Q: What does PBEsol+D3(BJ) give for InGaSe2 [R3m, No. 160]?
A: The theoretical band gap Eg is 0.39 eV.

Q: What does HSE06@PBE give for In5P4As [I-4, No. 82] (2 GPa)?
A: The theoretical band gap Eg is 1.08 eV.

Q: What does HSE06@PBE give for Zn2SnSiO6 [R3, No. 146] ((0001) biaxial strain, ε = +3%)?
A: The theoretical band gap Eg is 3.36 eV.

Task: estimate the PW91 result for cubic perovskite BaZrO3 (-1% uniaxial deformation along [111]).
Answer: theoretical band gap Eg 3.10 eV
In experiments on unstrained BaZrO3 (Pm-3m), the band gap is 5.1 eV (powder, UV-vis diffuse reflectance).

Task: estimate the HSE06@PBE result for an atomically thin sheet of SbInSe2Te (under an in-plane biaxial strain of +1%).
Answer: theoretical band gap Eg 0.71 eV

Task: estimate the HSE03 result for ScSbSe2Te [R3m].
Answer: theoretical band gap Eg 1.27 eV

Q: What does rSCAN give for fluorite MgF2 (-1% uniaxial deformation along [110])?
A: The theoretical band gap Eg is 7.38 eV.
Measurements on unstrained MgF2 (P42/mnm) find a band gap of 12.4 eV (reflectance).

Q: What does DFT-PBE give for TiAg3 [Pm-3m, No. 221]?
A: The theoretical band gap Eg is 0.00 eV.

Q: What does PBE+D2 give for MgCdS2 [P3m1, No. 156] (-0.5% uniaxial deformation along [1-100])?
A: The theoretical band gap Eg is 1.90 eV.

Task: estimate the HSE06+D3(BJ) result for CdZn4S5 [R3m, No. 160].
Answer: theoretical band gap Eg 2.83 eV
When CdZn4S5 (alloy, F-43m) is measured, the band gap is 3.25 eV (film, 190 nm, optical absorption).

Q: What does WC give for layered LiCoO2 [R-3m, No. 166]?
A: The theoretical band gap Eg is 1.04 eV.

Q: What does rSCAN give for Mo2Si5C7 [R3m] (at 2 GPa)?
A: The theoretical band gap Eg is 0.00 eV.